Computed values

| crystal | symmetry | system | functional | remark | theoretical E_g [eV] | experiment |
|---|---|---|---|---|---|---|
| tetragonal B2Te5(100) surface | I4/m | thickness t = 3.8 Å | PBEsol | doubtful: the cell's symmetry or starting geometry may have kept it from a lower structure | 0.00 | - |
| trigonal MgO2Zn(11-20) surface | P3m1 | thickness t = 9.9 Å | PBE0@PBE | - | 4.51 | Mg0.5Zn0.5O (alloy): band gap = 4.5 eV (film, metastable solid solution) |
| trigonal CNbTa(11-20) surface | P3m1 | thickness t = 7.8 Å | LDA | - | 0.00 | - |
| rhombohedral AsBiGaIn(11-20) surface | R3m | thickness t = 4.4 Å | r²SCAN | - | 1.28 | - |
| triclinic InLiNa3O6V | P1 | - | PBE+U | - | 2.61 | - |
| hexagonal BiMg(11-20) surface | P-6m2 | thickness t = 9.1 Å | PBE+D3(BJ) | - | 0.00 | - |
| monoclinic Al4AsP2Sb(010) surface | Cm | thickness t = 8.1 Å | HSE06@PBE | - | 1.77 | - |
| Au4N3F3 | C2 | - | r²SCAN | - | 0.21 | - |
| orthorhombic AlGaN2Sc3Ta3 | Amm2 | - | LDA | - | 0.00 | - |
| monoclinic SSeSn | C2/m | - | LDA | - | 0.44 | SSeSn (alloy, P-3m1): band gap = 1.59 eV (nanostructure, diffuse reflectance) |
| orthorhombic Ni2Pd4Si3(010) surface | Amm2 | thickness t = 10.6 Å | r²SCAN | - | 0.00 | - |
| LiOH | P4/nmm | sheet, 2 layers | r2SCAN+D4 | - | 4.67 | - |
| CuPt-ordered AlAs2Ga(11-20) surface | R3m | thickness t = 6.0 Å | PBEsol | - | 0.21 | - |
| rhombohedral Al3As5Ga2(11-20) surface | R3m | thickness t = 4.1 Å | LDA | - | 1.77 | - |
| Li3PS4 | I-42m | (100) surface, 13.9 Å film | PBE0@PBE | - | 4.02 | - |
| half-Heusler yttrium platinum bismuthide | - | - | HSE06 | - | 0.00 | - |
| zinc-blende gallium arsenide(110) surface | F-43m | thickness t = 10.1 Å | HSE06@PBE | - | 1.31 | bulk GaAs (F-43m): band gap = 1.43 eV (bulk) |
| trigonal As3Au2K10P | P3m1 | - | PBEsol | - | 0.44 | - |
| RhCo2Pt3 | P4/mmm | - | PBE | - | 0.00 | - |
| trigonal Al3InP4 | P3m1 | - | HSE06@PBE | - | 2.19 | - |
| triclinic AsBi6Cl2O8PSb2 | P1 | - | HSE06@PBE | - | 1.54 | - |
| C | Fd-3m | - | GW (G₀W₀@PBE) | - | 5.46 | band gap = 5.5 eV (diamond, bulk) |
| rhombohedral GST124 | R3m | two-dimensional (2D) nanosheet, 1L | HSE06 | - | 0.55 | - |
| alpha-potassium borohydride(110) surface | F-43m | thickness t = 4.7 Å | HSE06+D3(BJ) | - | 6.59 | - |
| Ta2Co | I4/mcm | (101) surface, 7.7 Å film | revPBE | - | 0.00 | bulk Ta2Co (C16, I4/mcm): band gap = 0 eV (a metal, no gap) |
| beta-silicon nitride | - | - | HSE06@PBE | - | 5.80 | Si3N4 (amorphous): band gap = 4.8 eV (photoelectron spectroscopy) |
| rhombohedral Bi2GeTe4 | R-3m | two-dimensional (2D) nanosheet, 1L | rVV10 | - | 0.97 | bulk Bi2GeTe4 (R-3m): band gap = 0.2 eV |
| orthorhombic Al5As8In3 | Amm2 | - | HSE03 | - | 1.83 | - |
| monoclinic Al3As2InSb2 | Pm | - | HSE06 | - | 1.38 | - |
| Ge4SOSeTe | Pm | - | rVV10 | - | 0.38 | - |
| 4H-silver(10-10) surface | - | thickness t = 9.9 Å | PBE | - | 0.00 | bulk Ag (Fm-3m): band gap = 0 eV (a metal, no gap) |
| epsilon-Ag3Sn(100) surface | Pmmn | thickness t = 9.8 Å | LDA (VWN) | - | 0.00 | bulk Ag3Sn (Pmmn): band gap = 0 eV (a metal, no gap) |